Task: estimate the r²SCAN result for SrCuIn3 (space group I4mm).
Answer: density 6.619 g/cm³, mean distance to the nearest neighbour 2.793 Å, lattice constant a 4.578 Å, lattice constant c 11.87 Å and mean distance from the Sr site to its 16 nearest neighbours 3.617 Å

Task: estimate the r²SCAN result for BaSrAuAs (space group F4̄3m, No. 216).
Answer: density 6.931 g/cm³, mean distance to the nearest neighbour 3.381 Å, lattice constant a 7.809 Å and mean distance from the As site to its 8 nearest neighbours 3.381 Å

Q: What does r²SCAN give for MoGaAs (space group P4/nmm, No. 129)?
A: The density is 8.460 g/cm³, the mean distance to the nearest neighbour is 2.580 Å, the lattice constant a is 3.477 Å, the lattice constant c is 7.812 Å and the mean distance from the Mo site to its 9 nearest neighbours is 2.678 Å.

Task: estimate the GGA-PBEsol result for MgFe₂O₃ (space group C2/m, No. 12) (remark: not the ground state).
Answer: density 5.414 g/cm³, mean distance to the nearest neighbour 2.079 Å, lattice constant a 5.019 Å, lattice constant b 8.999 Å, lattice constant c 2.953 Å and β of the conventional cell 122.2 °

Task: estimate the GGA-PBEsol result for Zn2CdHg3O6 (space group P1).
Answer: density 8.672 g/cm³, mean distance to the nearest neighbour 2.040 Å, lattice constant a 5.909 Å, lattice constant b 5.965 Å, lattice constant c 6.133 Å and mean distance from Cd to its 4 nearest neighbours 2.192 Å

Q: What does r2SCAN+rVV10 give for ordered GeI₀.₅Br₁.₅ (space group P3̄m1, No. 164)?
A: The density is 4.580 g/cm³, the mean distance to the nearest neighbour is 2.846 Å, the lattice constant a is 8.086 Å, the lattice constant c is 6.555 Å, the mean distance from I to its 3 nearest neighbours is 2.982 Å and the mean distance from Br to its 3 nearest neighbours is 2.820 Å.

Q: What does r2SCAN+D3(BJ) give for GaS (space group R3̄m, No. 166)?
A: The density is 3.930 g/cm³, the mean distance to the nearest neighbour is 2.329 Å, the lattice constant a is 3.586 Å, the lattice constant c is 23.17 Å and the shortest distance from Ga to another atom is 2.329 Å.
Measurements on GaS (R-3m) find a = 3.605, c = 23.45 Å (3-layer polytype, powder X-ray diffraction). Measurements on GaS (P63/mmc) find a density of 3.86 g/cm³ (298 K).

Task: estimate the GGA-PBEsol result for YAl₂ScO₆ (space group P1, No. 1).
Answer: density 4.252 g/cm³, mean distance to the nearest neighbour 1.917 Å, lattice constant a 5.877 Å, lattice constant b 6.022 Å, lattice constant c 6.280 Å and mean distance from the Al site to its 6 nearest neighbours 2.033 Å

Q: What does r²SCAN give for Pd₅Ge₇ (space group I4mm, No. 107)?
A: The density is 8.283 g/cm³, the mean distance to the nearest neighbour is 2.506 Å, the lattice constant a is 8.133 Å, the lattice constant c is 6.307 Å and the mean distance from the Ge site to its first shell of neighbours is 2.706 Å.

Task: estimate the r²SCAN result for CuGaW₂O₆ (space group R3, No. 146).
Answer: density 9.498 g/cm³, mean distance to the nearest neighbour 1.963 Å, lattice constant a 4.849 Å, lattice constant c 15.38 Å and mean distance from the W site to its 6 nearest neighbours 2.054 Å

Task: estimate the r²SCAN result for TiMo (space group Fd3̄m, No. 227).
Answer: density 7.514 g/cm³, mean distance to the nearest neighbour 2.743 Å, lattice constant a 6.335 Å and mean distance from the Ti site to its 8 nearest neighbours 2.743 Å

Q: What does r²SCAN give for BaLa2InN (space group P4/mmm)?
A: The density is 6.152 g/cm³, the mean distance to the nearest neighbour is 2.829 Å, the lattice constant a is 5.158 Å, the lattice constant c is 5.518 Å and the mean distance from the Ba site to its 2 nearest neighbours is 2.759 Å.

Q: What does r²SCAN give for MgTlBi (space group F-43m)?
A: The density is 8.041 g/cm³, the mean distance to the nearest neighbour is 3.085 Å, the lattice constant a is 7.124 Å and the mean distance from the Tl site to its 4 nearest neighbours is 3.085 Å.

Task: estimate the r²SCAN result for AgCu (space group Pm3̄m, No. 221).
Answer: density 9.884 g/cm³, mean distance to the nearest neighbour 2.655 Å, lattice constant a 3.065 Å and mean distance from the Ag site to its 8 nearest neighbours 2.655 Å
As measured, AgCu (amorphous) has a density of 9.75 g/cm³ (metallic glass).

Q: What does r²SCAN give for In2S3 (space group I41md)?
A: The density is 3.512 g/cm³, the mean distance to the nearest neighbour is 2.437 Å, the lattice constant a is 7.292 Å, the lattice constant c is 11.59 Å and the mean distance from the In site to its 4 nearest neighbours is 2.491 Å.
In the lab, In2S3 (β, I41/amd) shows a density of 4.63 g/cm³ (300 K).

Q: What does r²SCAN give for YHfAg₄ (space group Cmmm, No. 65)?
A: The density is 9.813 g/cm³, the mean distance to the nearest neighbour is 2.931 Å, the lattice constant a is 5.129 Å, the lattice constant b is 9.009 Å, the lattice constant c is 5.119 Å and the mean distance from the Hf site to its 10 nearest neighbours is 2.975 Å.

Task: estimate the GGA-PBEsol result for NaFeO3 (space group R-3c) (remark: not the ground state).
Answer: density 4.461 g/cm³, mean distance to the nearest neighbour 1.916 Å, lattice constant a 5.144 Å, lattice constant c 12.36 Å and mean distance from the Fe site to its 6 nearest neighbours 1.844 Å

Q: What does r²SCAN give for SbB₄P₃As₂ (space group R3m, No. 160) (at 6 GPa)?
A: The density is 4.695 g/cm³, the mean distance to the nearest neighbour is 2.015 Å and the mean distance from the Sb site to its 4 nearest neighbours is 3.074 Å.

Q: What does r²SCAN give for Mg4TiSiO8 (space group F-43m)?
A: The density is 3.599 g/cm³, the mean distance to the nearest neighbour is 1.831 Å, the lattice constant a is 8.222 Å, the mean distance from Si to its 4 nearest neighbours is 1.682 Å and the mean distance from Ti to its 4 nearest neighbours is 1.825 Å.

Q: What does HSE give for NaS (space group Immm)?
A: The density is 1.933 g/cm³, the mean distance to the nearest neighbour is 2.489 Å, the lattice constant a is 4.339 Å, the lattice constant b is 5.640 Å, the lattice constant c is 7.732 Å and the mean distance from the Na site to its 6 nearest neighbours is 2.889 Å.
Experimentally, NaS (α, Na2O2 type, P-62m) has a density of 2.01 g/cm³.

Task: estimate the r2SCAN+D3(BJ) result for MgZnHgCl6 (space group Cm).
Answer: density 4.022 g/cm³, mean distance to the nearest neighbour 2.499 Å, lattice constant a 15.77 Å, lattice constant b 3.665 Å, lattice constant c 7.323 Å and β of the conventional cell 101.1 °

Q: What does r²SCAN give for Sc4HfZrIn2 (space group I4/mmm)?
A: The density is 6.140 g/cm³, the mean distance to the nearest neighbour is 3.119 Å, the lattice constant a is 4.695 Å, the lattice constant c is 16.66 Å, the mean distance from Zr to its 12 nearest neighbours is 3.222 Å and the mean distance from Hf to its 12 nearest neighbours is 3.222 Å.

Task: estimate the r²SCAN result for SrSnSO₆ (space group P312, No. 149).
Answer: density 4.808 g/cm³, mean distance to the nearest neighbour 1.821 Å, lattice constant a 5.021 Å, lattice constant c 5.289 Å and mean distance from the Sn site to its 6 nearest neighbours 2.051 Å

Task: estimate the r²SCAN result for NaScS₂ (space group R3̄m, No. 166).
Answer: density 2.733 g/cm³, mean distance to the nearest neighbour 2.662 Å, lattice constant a 3.760 Å, lattice constant c 19.65 Å and mean distance from the Sc site to its 6 nearest neighbours 2.600 Å
As measured, it has a = 3.751 Å (powder diffraction).

Task: estimate the r²SCAN result for Ti₄PtLi (space group P4/mmm, No. 123).
Answer: density 6.502 g/cm³, mean distance to the nearest neighbour 2.773 Å, lattice constant a 3.057 Å, lattice constant c 10.76 Å and mean distance from the Li site to its 12 nearest neighbours 2.979 Å

Q: What does r²SCAN give for WTi₂ZrC₄ (space group R3m, No. 160)?
A: The density is 8.004 g/cm³, the mean distance to the nearest neighbour is 2.197 Å, the lattice constant a is 3.130 Å, the lattice constant c is 30.72 Å and the mean distance from the Zr site to its 6 nearest neighbours is 2.296 Å.

Q: What does r²SCAN give for CaAg₂GaS₄ (space group I4̄2m, No. 121)?
A: The density is 4.508 g/cm³, the mean distance to the nearest neighbour is 2.421 Å, the lattice constant a is 6.862 Å, the lattice constant c is 7.099 Å and the mean distance from the Ca site to its 8 nearest neighbours is 3.084 Å.

Q: What does r²SCAN give for NbWCuAl3 (space group R3m)?
A: The density is 8.090 g/cm³, the mean distance to the nearest neighbour is 2.571 Å, the lattice constant a is 5.065 Å, the lattice constant c is 11.68 Å and the mean distance from the W site to its 16 nearest neighbours is 2.944 Å.

Q: What does r²SCAN give for PbBe₇S₅Se₃ (space group P3m1, No. 156)?
A: The density is 4.019 g/cm³, the mean distance to the nearest neighbour is 2.185 Å, the lattice constant a is 3.575 Å, the lattice constant c is 24.92 Å and the mean distance from the Pb site to its 4 nearest neighbours is 2.782 Å.

Q: What does GGA-PBEsol give for FePt (space group P4/nmm)?
A: The density is 15.53 g/cm³, the mean distance to the nearest neighbour is 2.584 Å, the lattice constant a is 2.689 Å, the lattice constant c is 7.422 Å and the mean distance from the Fe site to its 12 nearest neighbours is 2.619 Å.
In the lab, FePt (P4/mmm) shows a density of 15.5 g/cm³ (equiatomic permanent-magnet alloy).

Q: What does HSE give for YVO₄ (space group P2/c, No. 13)?
A: The density is 4.845 g/cm³, the mean distance to the nearest neighbour is 1.828 Å, the lattice constant a is 4.718 Å, the lattice constant b is 5.443 Å, the lattice constant c is 5.441 Å and the β of the conventional cell is 90.00 °.
Experiment gives YVO4 (I41/amd) a density of 4.22 g/cm³ (298 K).

Task: estimate the GGA-PBEsol result for Hf3NbN4 (space group Pmm2).
Answer: density 12.43 g/cm³, mean distance to the nearest neighbour 2.249 Å, lattice constant a 3.028 Å, lattice constant b 5.748 Å, lattice constant c 5.254 Å and mean distance from the Hf site to its 6 nearest neighbours 2.271 Å